Computed values

With SevenNet-0 (machine-learned potential), we obtain for Nb2VCN2 [No. 164] a shear modulus (Hill average) of 76.21 GPa, a Young's modulus (Hill average) of 210.8 GPa, an elastic constant C11 of 413.9 GPa, an elastic constant C12 of 245.7 GPa, an elastic constant C13 of 257.8 GPa and an elastic constant C33 of 359.7 GPa.
With MACE-MPA-0 (machine-learned potential), we obtain for Nb4WC2N3 [No. 187] a shear modulus (Hill average) of 156.5 GPa, a Young's modulus (Hill average) of 414.4 GPa, an elastic constant C11 of 643.0 GPa, an elastic constant C12 of 279.1 GPa, an elastic constant C13 of 247.2 GPa and an elastic constant C33 of 696.0 GPa.
Calculations on Mg2HfSiO6 [No. 146] (at the lattice parameters of Mg2TiSiO6) with MACE-MPA-0 (machine-learned potential) yield a shear modulus (Hill average) of 100.5 GPa, a Young's modulus (Hill average) of 255.9 GPa, an elastic constant C11 of 375.1 GPa, an elastic constant C12 of 160.6 GPa, an elastic constant C13 of 96.10 GPa and an elastic constant C33 of 272.8 GPa.
With PET-MAD-S 1.6 (machine-learned potential), we obtain for KInSn [No. 216] a shear modulus (Hill average) of 13.79 GPa, a Young's modulus (Hill average) of 35.23 GPa, an elastic constant C11 of 53.67 GPa, an elastic constant C12 of 12.75 GPa, an elastic constant C44 of 10.53 GPa and a Poisson's ratio (Hill average) of 0.278.
With MACE-MPA-0 (machine-learned potential), we obtain for ScSn3N4 [No. 221] a shear modulus (Hill average) of 44.85 GPa, a Young's modulus (Hill average) of 118.7 GPa, an elastic constant C11 of 192.1 GPa, an elastic constant C12 of 71.84 GPa and an elastic constant C44 of 36.81 GPa.
With rigid-ion Morse (force field), we obtain for LiNbO3-type MgSiO3 a shear modulus (Hill average) of 93.31 GPa, a Young's modulus (Hill average) of 243.6 GPa, an elastic constant C11 of 423.2 GPa, an elastic constant C12 of 174.7 GPa, an elastic constant C13 of 97.65 GPa and an elastic constant C33 of 324.1 GPa. As measured, MgSiO3 (orthorhombic perovskite, Pnma) has a shear modulus of 184 GPa. As measured, MgSiO3 (phase not stated) has a Young's modulus of 90 GPa (ceramic).
With PET-OMat-S (machine-learned potential), we obtain for Ti2AlN MAX phase a shear modulus (Hill average) of 107.9 GPa, a Young's modulus (Hill average) of 259.2 GPa, an elastic constant C11 of 272.2 GPa, an elastic constant C12 of 63.54 GPa, an elastic constant C13 of 86.59 GPa and an elastic constant C33 of 287.0 GPa. In experiments on it, the shear modulus is 112 GPa (ultrasonic pulse echo) and the Young's modulus is 277 GPa (211 MAX phase).
With PET-MAD-S 1.6+D3(BJ) (machine-learned potential), we obtain for elpasolite K2NaYF6 a shear modulus (Hill average) of 16.06 GPa, a Young's modulus (Hill average) of 42.87 GPa, an elastic constant C11 of 91.15 GPa, an elastic constant C12 of 19.40 GPa, an elastic constant C44 of 8.73 GPa and a Poisson's ratio (Hill average) of 0.335.
With PET-MAD-S 1.6+D3(BJ) (machine-learned potential), we obtain for Bi3Te2Se [No. 156] a shear modulus (Hill average) of 15.81 GPa, a Young's modulus (Hill average) of 40.61 GPa, an elastic constant C11 of 63.56 GPa, an elastic constant C12 of 21.27 GPa, an elastic constant C13 of 23.57 GPa and an elastic constant C33 of 32.98 GPa.
Calculations on MgCdCo2O4 [No. 160] with PET-OMat-S (machine-learned potential) yield a shear modulus (Hill average) of 31.97 GPa, a Young's modulus (Hill average) of 87.48 GPa, an elastic constant C11 of 161.3 GPa, an elastic constant C12 of 88.66 GPa, an elastic constant C13 of 74.12 GPa and an elastic constant C33 of 202.4 GPa.
Calculations on CuTaO3 [R-3c] with SevenNet-l3i5+D3(BJ) (machine-learned potential) yield a shear modulus (Hill average) of 53.32 GPa, a Young's modulus (Hill average) of 148.0 GPa, a highest zone-centre vibration of the computed cell of 806.0 cm⁻¹, a Poisson's ratio (Hill average) of 0.388, a longitudinal speed of sound in a polycrystal of 5.769 km/s and a transverse speed of sound in a polycrystal of 2.468 km/s.
Calculations on Bi5SbSe3Te3 [P3m1] with r²SCAN+rVV10 yield a shear modulus (Hill average) of 20.59 GPa, a Young's modulus (Hill average) of 51.49 GPa, an elastic constant C11 of 81.43 GPa, an elastic constant C12 of 22.88 GPa, an elastic constant C13 of 23.20 GPa and an elastic constant C33 of 34.59 GPa.
With PET-OMAD-S (machine-learned potential), we obtain for TaSi2 [No. 191] a shear modulus (Hill average) of 45.46 GPa, a Young's modulus (Hill average) of 125.3 GPa, an energy relative to the P6422 structure of 522.4 meV/atom and a Poisson's ratio (Hill average) of 0.378. Experiment gives TaSi2 (P6422) a shear modulus of 151 GPa (295 K, resonant ultrasound spectroscopy), a Young's modulus of 359 GPa (295 K, resonant ultrasound spectroscopy) and a Poisson's ratio of 0.19 (295 K, resonant ultrasound spectroscopy).
With SevenNet-0 (machine-learned potential), we obtain for Ti4NbN5 [Immm] a shear modulus (Hill average) of 121.4 GPa, a Young's modulus (Hill average) of 319.6 GPa, a Poisson's ratio (Hill average) of 0.316, a longitudinal speed of sound in a polycrystal of 8.727 km/s, a transverse speed of sound in a polycrystal of 4.524 km/s and an elastic Debye temperature of 701.6 K.
Calculations on davemaoite (CaSiO3) [No. 221] with r²SCAN yield a shear modulus (Hill average) of 170.8 GPa, a Young's modulus (Hill average) of 415.3 GPa, an elastic constant C11 of 390.9 GPa, an elastic constant C12 of 170.0 GPa and an elastic constant C44 of 228.8 GPa.
With PET-MAD-S 1.6 (machine-learned potential), we obtain for Cu4SnP4 [No. 215] a shear modulus (Hill average) of 19.14 GPa, a Young's modulus (Hill average) of 53.53 GPa, an elastic constant C11 of 107.1 GPa, an elastic constant C12 of 78.27 GPa, an elastic constant C44 of 23.13 GPa and a Poisson's ratio (Hill average) of 0.399.
Calculations on K2Na2PBr [No. 99] with LDA yield a shear modulus (Hill average) of 9.67 GPa, a Young's modulus (Hill average) of 25.15 GPa, an elastic constant C11 of 43.06 GPa, an elastic constant C12 of 3.39 GPa and an elastic constant C13 of 16.58 GPa.
With LDA, we obtain for zinc-blende AlP [F-43m] a shear modulus (Hill average) of 47.02 GPa, a Young's modulus (Hill average) of 120.1 GPa, an elastic constant C11 of 131.7 GPa, an elastic constant C12 of 68.55 GPa and an elastic constant C44 of 61.39 GPa.
Calculations on CdHgZnSe3 [P3m1] with Stillinger-Weber (force field) yield a shear modulus (Hill average) of 24.88 GPa, a Young's modulus (Hill average) of 65.17 GPa, an elastic constant C11 of 100.3 GPa, an elastic constant C12 of 42.14 GPa, an elastic constant C13 of 35.27 GPa and an elastic constant C33 of 89.50 GPa.
Calculations on Hf2ZrCN2 [No. 5] with SevenNet-0 (machine-learned potential) yield a shear modulus (Hill average) of 113.7 GPa and a Young's modulus (Hill average) of 294.3 GPa.
Calculations on SnGe [No. 156] with GGA-PBE yield a shear modulus (Hill average) of 24.84 GPa, a Young's modulus (Hill average) of 62.87 GPa, an elastic constant C11 of 76.60 GPa, an elastic constant C12 of 29.78 GPa, an elastic constant C13 of 24.52 GPa and an elastic constant C33 of 92.50 GPa.
Calculations on HgZnSeTe [No. 156] with PET-MAD-S 1.6 (machine-learned potential) yield a shear modulus (Hill average) of 18.50 GPa, a Young's modulus (Hill average) of 49.07 GPa, an elastic constant C11 of 71.70 GPa, an elastic constant C12 of 35.95 GPa, an elastic constant C13 of 28.80 GPa and an elastic constant C33 of 94.06 GPa.
With LDA, we obtain for Ru3RhN [No. 221] a shear modulus (Hill average) of 165.2 GPa, a Young's modulus (Hill average) of 426.2 GPa, an elastic constant C11 of 630.7 GPa, an elastic constant C12 of 191.5 GPa, an elastic constant C44 of 136.4 GPa and a Poisson's ratio (Hill average) of 0.290.
Calculations on Bi2O3 [No. 227] with LDA yield a shear modulus (Hill average) of 21.78 GPa, a Young's modulus (Hill average) of 57.54 GPa, an elastic constant C11 of 73.17 GPa, an elastic constant C12 of 43.77 GPa and an elastic constant C44 of 28.35 GPa. Measurements on Bi2O3 (β (tetragonal)) find a Young's modulus of 90 GPa (490 nm film on fused quartz, (021) oriented, nanoindentation).